First-principles data

With HSE06+D3(BJ), we obtain for C12H8N2Te4 (space group P-1) (at 2 GPa) a near-Fermi-level density of states (DOS, window half-width ≈ 0.4 eV) of 0.069 states/eV per atom. Calculations on Fe3Mn2PdNi6 (space group Pmm2) with DFT-r2SCAN yield a near-Fermi-level density of states (DOS, window half-width ≈ 0.4 eV) of 0.677 states/eV per atom, a spin polarisation in the vicinity of the Fermi level of -46.13 % and a largest single-site spin moment (m_max) of 3.336 μB. With PBEsol+DMFT, we obtain for YRu2Zn3 (space group P6/mmm) a largest persistent d-electron local moment in the paramagnet of 0.173 μB, a largest instantaneous d-shell magnetic moment of 1.442 μB and a ratio of the quasiparticle effective mass to the band mass of 1.173. Calculations on Sn4Si7C (space group Pm) (-1% biaxial strain in the (010) plane) with PET-OMAD-S (machine-learned potential) yield a strain energy Es of 1.841 meV/atom and an average in-plane stress (tensile positive) of -1.350 GPa. Calculations on Cs2TiF2Br4 (space group C2/m) with HSE06+BSE yield a binding energy Eb of the lowest-energy direct exciton of 1.854 eV and a lowest optically allowed excitonic transition energy of 1.268 eV. With DFT-HSE06, we obtain for Zn3SnO (space group Pm-3m) a mean atomic volume of 15.9 A^3/atom. With DFT-PBEsol, we obtain for HfSiO4 (space group I41/amd) (+1% uniaxial strain along [001]) a mean atomic volume of 10.9 A^3/atom. As measured, unstrained HfSiO4 (I41/amd) has a volume of 10.73 Å³/atom (diffraction). With DFT-PBEsol, we obtain for Ru7Pt (space group Fmm2) (-2% uniaxial strain along [010]) a mean atomic volume of 13.4 A^3/atom. Calculations on Na2AgBiS4 (space group P-42c) (P-4 order with 67% unlike pairs) with GAM (remark: doubtful: it includes the strain energy of another functional's geometry) yield an E_f of -0.34 eV per atom. With DFT-PBEsol, we obtain for TiCoGe (space group P-62m) a near-Fermi-level density of states (DOS, window half-width ≈ 0.2 eV) of 0.824 states/eV per atom, a spin polarisation in the vicinity of the Fermi level of 5.22 % and a largest single-site spin moment (m_max) of 0.117 μB. With DFT-PBEsol, we obtain for LuBiSi2O7 (space group C2) a mean atomic volume of 13.2 A^3/atom. Calculations on K4CuAgSbBi (space group Cm) (+1% uniaxial strain along [001]) with DFT-HSE06 yield a computed bandgap energy of 1.53 eV.